DFT results

Within PBE+D3(BJ), hexagonal GaBNP (space group No. 187) ((0001) in-plane biaxial strain of -1%) is found to have a computed bandgap energy of 0.8 eV. orthorhombic ordered W0.5Mo0.5N (space group No. 51) ([010] axis strained uniaxially by +1%) was studied in r2SCAN, where its volume per atom equals 10 Å³ per atom. Within PBE+D3+U, trigonal CuSbCl2I2 (space group No. 156) is found to have a DOS near E_F (about ±0.2 eV) of 0.349 states/eV per atom. Within GW (G0W0@PBE), tetragonal Ba2ZrSnO6 (space group No. 123) ((110) in-plane biaxial strain of +2.4%) is found to have a computed bandgap energy of 4.7 eV. When unstrained BaZr0.5Sn0.5O3 (alloy, Pm-3m) is measured, the band gap is 4.2 eV (UV-vis diffuse reflectance at room temperature). Within HSE06, a free-standing 2D crystal of ordered W0.5Mo0.5O3 (remark: doubtful) is found to have an E_vac − E_VBM of 9.5 eV. Within PBE, Pt is found to have an elastic constant C44 of 74.02 GPa, a Poisson's ratio from the Hill-averaged bulk and shear moduli of 0.386, a polycrystalline longitudinal sound velocity of 4.014 km s⁻¹, a polycrystalline shear wave velocity of 1.730 km s⁻¹ and a Θ_D (elastic) of 232.4 K. In experiments on it, the C44 is 76 GPa (fcc), the Poisson's ratio is 0.38 (polycrystal, 295 K), the longitudinal speed of sound is 4080 m/s, or 4.08 km/s (fcc, 293 K), the transverse speed of sound is 1730 m/s, or 1.73 km/s (293 K) and the Debye temperature is 225 K (fcc, 298 K). post-perovskite MgGeO3 was studied in PBE+D3(BJ) (remark: doubtful: it includes the strain energy of another functional's geometry), where its formation energy per atom equals -2.1 eV per atom. Experimentally, MgGeO3 (phase not stated) has a formation enthalpy of -1208.3 kJ/mol (298 K). β-CuSe ([001] axis strained uniaxially by +2.25%) was studied in PBE+D3(BJ), where its DOS near E_F (about ±0.4 eV) equals 0.342 states/eV per atom.